Calculated properties

| Compound | Space group | experiment | Method | Result |
|---|---|---|---|---|
| Fe$_{15}$Si$_{8}$O$_{32}$ | C2/m | - | r2SCAN+U | volume per atom 10.1 Å³/atom |
| SrAs$_{2}$O$_{6}$ | P-31m | - | G0W0@r2SCAN, before the exciton | theoretical E$_{g}$ (G0W0, no excitonic correction) 6.55 eV |
| LiBPO$_{4}$F | Cc | - | evGW0 from PBE | evGW0 direct band gap 11.13 eV |
| cobalt(II) oxide (CoO) | C2/m | - | r2SCAN+U+rVV10 | total magnetic moment per atom 0.00 μ_B/atom |
| platinum ditelluride (PtTe$_{2}$) | P6$_{3}$/mmc | PtTe2 (P-3m1): volume = 24.43 Å³/atom (diffraction) | r2SCAN+rVV10 | volume per atom 31.7 Å³/atom |
| B2 europium selenide | - | EuSe (Fm-3m): formation enthalpy = -450.4 kJ/mol (298.15 K, derived from mean atomisation enthalpy, Knudsen effusion mass spectrometry) | r2SCAN+rVV10 | ΔE$_{f}$ -2.07 eV per atom |
| Ba2HfMoO6 | P4/mmm | - | r²SCAN | maximum magnetic moment on an individual atom 1.05 μ_B; magnetization 0.00 T; magnitude of the spin polarisation of the Fermi-level density of states 0.0 %; energetic preference for ferromagnetism over the lowest-lying alternative ordering -16 meV per magnetic atom |
| CdMn$_{2}$Te$_{4}$ | Imma | - | r²SCAN | maximum magnetic moment on an individual atom 4.21 μ_B; magnetization 0.45 T; magnitude of the spin polarisation of the Fermi-level density of states 100 %; energetic preference for ferromagnetism over the lowest-lying alternative ordering 64 meV per magnetic atom |